Computed values

r2SCAN gives Cs2FeO4Tl (C222_1) a maximum atomic magnetic moment μ_max of 3.55 μ_B, a saturation magnetic polarisation Js of 0.00 T and a magnetic energy difference ΔE = E_other − EFM (lowest-energy other order) of -52 meV per magnetic atom.
r2SCAN predicts that NpPS (P2_1/m) has a calculated energy band gap of 0.00 eV.
r2SCAN gives Co12Fe2La2Zn3 (R32) an E_form of -0.02 eV per atom.
r2SCAN+rVV10 predicts that Sr2Te4Th (I-42d) has an E_form of -1.75 eV per atom.
r2SCAN predicts that InLaZn (P6_3/mmc) has a volume of 26.0 Å^3/atom.
r2SCAN+D4 gives monoclinic molybdenum ditelluride a volume of 26.3 Å^3/atom. In the lab, MoTe2 (P63/mmc) shows a volume of 24.96 Å³/atom (diffraction).
r2SCAN gives Hf3In4O12 (P-1) a mass per unit volume of 8.44 g/cc, an energy relative to competing phases of 56 meV/atom and an atomization energy per atom of 6.02 eV per atom.
HSE06 gives ilmenite-type silver antimonate a calculated Eg^dir of 1.85 eV and a calculated Eg (with SOC) of 1.79 eV. Experiment gives it an optical gap of 2.5 eV (at room temperature, by spectroscopic ellipsometry, on a pressed pellet). Experiment gives AgSbO3 (Fd-3m) a band gap of 2.3 eV (powder, spectroscopic ellipsometry).
r2SCAN predicts that B2IrW2 (Pnnm) has an E_form of -0.32 eV per atom.
PBE predicts that cristobalite-type BPO4 (I-4) has a net spin moment of 0.00 Bohr magnetons per atom.
HSE06 gives Li2GeO3 (lithium metagermanate) (Cmc2_1) a calculated energy band gap of 5.71 eV. Experimentally, Li2GeO3 (Cmc21) has an optical gap of 6.0 eV.
PBE gives Al4NiY (Cmcm) a volume of 17.3 Å^3/atom.